Computed values

CaZn<sub>5</sub>(0001) surface (P6/mmm) / r²SCAN+rVV10 / surface energy: 1.38 J m-2
PdAu<sub>3</sub> (I4/mmm) / r²SCAN+rVV10 / magnetic moment: 0.00 μB per atom
NaVTeO<sub>6</sub> (P-31c) / DFT (r2SCAN) / D<sub>calc</sub>: 4.34 g cm⁻³ / energy above the convex hull of competing phases: 39 meV per atom / crystal binding energy relative to isolated atoms: 4.56 eV per atom
Ho<sub>2</sub>NiIn (P4/mmm) / DFT (r2SCAN) / average volume per atom: 22.1 A^3/atom
Pt<sub>9</sub>Zn<sub>2</sub>Sb (P4/mmm) / DFT (LDA) / shear modulus: 83 GPa / Young's modulus: 225 GPa
SbO(PO<sub>4</sub>) (C2/c) / r²SCAN+rVV10 / E<sub>form</sub>: -1.98 eV per atom
Au<sub>3</sub>InBi<sub>2</sub> (Cmcm) / r²SCAN+rVV10 / E<sub>form</sub>: -0.09 eV per atom
fresnoite-type Rb<sub>2</sub>V<sub>3</sub>O<sub>8</sub> / r²SCAN+U+rVV10 / D<sub>calc</sub>: 3.48 g cm⁻³ / energy above the convex hull of competing phases: -11 meV per atom
epsilon-iron monosilicide (P2<sub>1</sub>3) / DFT (r2SCAN) / shear modulus: 134 GPa / Young's modulus: 328 GPa; vs lab value: shear modulus 116.5 GPa (ultrasonic interferometry with synchrotron X-rays), Young's modulus 310 GPa
KMgBi (P4/nmm), Vac<sub>Mg</sub><sup>0</sup> center, Mg-rich growth conditions / DFT (r2SCAN) / E<sub>form</sub>: 2.47 eV
NdYTe<sub>2</sub> (R3m) / r²SCAN+rVV10 / D<sub>calc</sub>: 6.66 g cm⁻³ / energy above the convex hull of competing phases: -10 meV per atom / density of states at the Fermi energy: 0.28 per eV per atom
Th<sub>2</sub>PdZn<sub>16</sub> (R3m) / DFT (r2SCAN) / bulk modulus: 106 GPa